Simulation summary

Cu2AgSn (Fm-3m) | rSCAN | density of states N(E) averaged over approximately EF ± 0.2 eV: 0.208 states/eV per atom | avg. Fermi velocity vF: 12.88 10⁵ m/s
ordered CdS₀.₅Te₀.₅ (P3m1) | GGA-PBEsol (remark: without LO-TO splitting) | top zone-centre optical mode: 258 cm^-1
lithium oxide (Li₂O) (Fm3̄m) | GGA-PBE | atomic volume: 8.3 Å³ per atom; vs experiment: volume = 8.23 Å³/atom (diffraction)
K₂Na₃Ag₃Se₄ (Cm) | GGA-PBE | electron effective mass m*: 0.26 m_0
rock-salt hafnium nitride | SCAN | density of states N(E) averaged over approximately EF ± 0.2 eV: 0.292 states/eV per atom | avg. Fermi velocity vF: 11.33 10⁵ m/s
CuAu-ordered GaP₀.₅As₀.₅, +2% equibiaxial strain in (100), other strain components zero | HSE06@PBE | calculated smallest direct gap: 1.151 eV; vs experiment: GaP0.5As0.5 (alloy, F-43m): smallest direct gap = 2.04 eV (polycrystal, 1e+17 carriers per cm³, 300 K, electroreflectance)
Nb₃V₂N₅ (Amm2) | PET-OMat-S (machine-learned potential) | lowest Γ-point phonon frequency excluding acoustic modes (imaginary reported as negative): 200.3 cm^-1
BaCdC₂O₆ (R3̄m) | HSE06@PBE | calculated smallest direct gap: 4.847 eV
Ba₂ScNbO₆ (P4/mmm) | SevenNet-l3i5 (machine-learned potential) | atomic volume: 14.6 Å³ per atom
InSbO2Te2 (Cmmm) | GGA-PBE | density of states N(E) averaged over approximately EF ± 0.2 eV: 0.304 states/eV per atom
Nb₂CN (Pmmm), P4/mmm configuration | GGA-PBEsol | density of states N(E) averaged over approximately EF ± 0.4 eV: 0.444 states/eV per atom | energy per atom referenced to the Pmm2 atomic arrangement: 10.78 meV atom⁻¹
ordered Ta₁.₅Nb₀.₅VN₃ (P321), +1.6% equibiaxial strain in (0001) | r²SCAN | density of states N(E) averaged over approximately EF ± 0.4 eV: 0.199 states/eV per atom
BaGaSnH (P3m1), on the lattice of SrGaSnH | HSE06 | calculated smallest direct gap: 1.145 eV
HfZrTiGeO₈ (I4̄), uniaxially strained by -1.5% along [001] | PET-MAD-S 1.6 (machine-learned potential) | strain energy per atom: 2.073 meV atom⁻¹ | uniaxial stress σ (positive in tension): -4.380 GPa
Na₃H₆TaO₇ (R3) | MACE-MPA-0 (machine-learned potential) | stiffness matrix element C44: 20.57 GPa | Poisson's ratio from the Hill-averaged bulk and shear moduli: 0.262 | longitudinal sound speed in the polycrystalline material: 4.242 km/s | shear sound speed (polycrystalline): 2.409 km/s | θD from the mean sound velocity: 365.3 K
ZrCd2 (P63/mmc) | SevenNet-l3i5 (machine-learned potential) | arithmetic mean of the Voigt and Reuss shear moduli: 20.69 GPa | VRH-averaged elastic modulus E: 57.79 GPa | stiffness matrix element C11: 118.3 GPa | stiffness matrix element C12: 72.57 GPa | stiffness matrix element C13: 80.48 GPa | stiffness matrix element C33: 136.6 GPa
YIn₂Al₂N₅ (Cm) | PET-OMAD-S+D3(BJ) (machine-learned potential) | atomic volume: 13.4 Å³ per atom
Ta₇W (Im3̄m), +1.5% equibiaxial strain in (001) | EAM (force field) | strain energy per atom: 6.015 meV atom⁻¹ | average in-plane stress (tensile positive): 3.642 GPa
Fe₃Co₂Ni (Cmmm), -1.5% strain along [010], no Poisson relaxation | GGA-PBE | density of states N(E) averaged over approximately EF ± 0.2 eV: 0.967 states/eV per atom | spin polarisation near the Fermi level: -72.70 % | largest on-site spin moment: 2.718 μB | strain energy per atom: 2.443 meV atom⁻¹ | uniaxial stress σ (positive in tension): -4.481 GPa
Fe₂Mo₂O₇ (Fdd2) | PBE+U | lattice constant a: 8.076 Å | lattice parameter b: 21.46 Å | c-axis lattice parameter: 7.098 Å
K₄Ni₂O₅ (P2₁/c) | PBE+U | atomic volume: 16.8 Å³ per atom
TaVN₂ (P6̄m2), 6 GPa | r²SCAN | atomic volume: 9.6 Å³ per atom
AuAg₂CuIn₁₂ (Pmm2) | r²SCAN | lattice constant a: 4.682 Å | lattice parameter b: 5.973 Å | c-axis lattice parameter: 14.00 Å | mass per unit volume: 7.863 g cm⁻³ | mean distance to the closest neighbouring atom: 2.788 Å | smallest first-neighbour distance of indium: 2.659 Å
CsSc₃Au₂Te₆ (C2/m), uniaxially strained by -0.75% along [010] | SevenNet-0 (machine-learned potential) | strain energy per atom: 0.195 meV atom⁻¹ | uniaxial stress σ (positive in tension): -0.255 GPa